Formula	Space group	Method	Result	experimental value
SrSnTe$_{2}$	Cm	hybrid DFT (HSE06)	ρ$_{calc}$ 5.342 g cm⁻³; mean nearest-neighbor separation 3.073 Å; unit-cell parameter a 6.611 Å; lattice parameter b 6.547 Å; length of lattice vector c 6.629 Å; lattice parameter β (conventional cell) 90.60 degrees	-
MnAlGe	Pnma	DFT (r2SCAN)	ρ$_{calc}$ 6.669 g cm⁻³; mean nearest-neighbor separation 2.518 Å; unit-cell parameter a 6.185 Å; lattice parameter b 3.109 Å; length of lattice vector c 8.005 Å; average of the 14 shortest interatomic distances from the Ge site 2.746 Å	MnAlGe (tetragonal, P4/nmm): density = 5.65 g/cm³
RbIrS$_{2}$	P-3m1	DFT (r2SCAN)	ρ$_{calc}$ 6.615 g cm⁻³; mean nearest-neighbor separation 2.632 Å; unit-cell parameter a 3.703 Å; length of lattice vector c 7.224 Å; average of the 14 shortest interatomic distances from the Rb site 3.508 Å	-
ZnCd3Se4	P-43m	DFT (r2SCAN)	ρ$_{calc}$ 5.474 g cm⁻³; mean nearest-neighbor separation 2.542 Å; unit-cell parameter a 6.018 Å; mean bond length at the Zn site for 4-fold coordination 2.475 Å; mean bond length at the Cd site for 4-fold coordination 2.652 Å	-
ScRh$_{3}$	Pm-3m	DFT (r2SCAN)	ρ$_{calc}$ 9.934 g cm⁻³; mean nearest-neighbor separation 2.755 Å; unit-cell parameter a 3.896 Å; average of the 12 shortest interatomic distances from the Sc site 2.755 Å	a = 3.898 Å (ordered Cu3Au type)
MgSn5	R32	DFT (PBEsol)	ρ$_{calc}$ 6.744 g cm⁻³; mean nearest-neighbor separation 3.269 Å; unit-cell parameter a 5.681 Å; length of lattice vector c 16.33 Å; average of the 12 shortest interatomic distances from the Sn site 3.299 Å	-
SrCa$_{2}$F$_{6}$	P-31m	DFT (r2SCAN)	ρ$_{calc}$ 3.094 g cm⁻³; mean nearest-neighbor separation 2.276 Å; unit-cell parameter a 5.952 Å; length of lattice vector c 4.928 Å; average of the 6 shortest interatomic distances from the Ca site 2.255 Å	-
ordered Ti$_{0.5}$Zr$_{0.5}$In$_{0.5}$Ga$_{0.5}$	P4mm	DFT (r2SCAN)	ρ$_{calc}$ 7.173 g cm⁻³; mean nearest-neighbor separation 2.861 Å; unit-cell parameter a 2.998 Å; length of lattice vector c 8.335 Å; average of the 12 shortest interatomic distances from the Ti site 2.934 Å	-
Ni$_{2}$AuPb	Fm-3m	DFT (r2SCAN)	ρ$_{calc}$ 14.18 g cm⁻³; mean nearest-neighbor separation 2.707 Å; unit-cell parameter a 6.251 Å; average of the 8 shortest interatomic distances from the Pb site 2.707 Å	-
BaMg	Fd-3m	DFT (r2SCAN)	ρ$_{calc}$ 3.676 g cm⁻³; mean nearest-neighbor separation 3.620 Å; unit-cell parameter a 8.360 Å; average of the 8 shortest interatomic distances from the Mg site 3.620 Å	-
cubic YOH	F-43m	DFT (r2SCAN)	ρ$_{calc}$ 4.788 g cm⁻³; mean nearest-neighbor separation 2.285 Å; unit-cell parameter a 5.277 Å; mean bond length at the Y site for 8-fold coordination 2.285 Å	-
In$_{2}$AlGaN$_{3}$Sb	Pm	DFT (r2SCAN)	ρ$_{calc}$ 6.025 g cm⁻³; mean nearest-neighbor separation 2.062 Å; unit-cell parameter a 5.922 Å; lattice parameter b 3.556 Å; length of lattice vector c 6.415 Å; lattice parameter β (conventional cell) 90.08 degrees	-
Y$_{2}$PtCu	Fm-3m	DFT (r2SCAN)	ρ$_{calc}$ 8.656 g cm⁻³; mean nearest-neighbor separation 3.007 Å; unit-cell parameter a 6.945 Å; average of the 8 shortest interatomic distances from the Cu site 3.007 Å	-
CuCdZn$_{5}$Se$_{7}$	R3m	DFT (r2SCAN)	ρ$_{calc}$ 5.413 g cm⁻³; mean nearest-neighbor separation 2.451 Å; unit-cell parameter a 4.012 Å; length of lattice vector c 69.70 Å; average of the 4 shortest interatomic distances from the Cu site 2.412 Å	-
Y3Zn2	Cmmm	DFT (r2SCAN)	ρ$_{calc}$ 5.133 g cm⁻³; mean nearest-neighbor separation 2.901 Å; unit-cell parameter a 4.379 Å; lattice parameter b 15.33 Å; length of lattice vector c 3.832 Å; average of the 9 shortest interatomic distances from the Zn site 2.979 Å	-
2H-CuAlO$_{2}$	-	DFT (PBEsol)	ρ$_{calc}$ 5.124 g cm⁻³; mean nearest-neighbor separation 1.869 Å; unit-cell parameter a 2.851 Å; length of lattice vector c 11.29 Å; average of the 2 shortest interatomic distances from the Cu site 1.856 Å	a = 2.863, c = 11.314 Å; CuAlO2 (rhombohedral, R-3m): density = 5.104 g/cm³ (X-ray)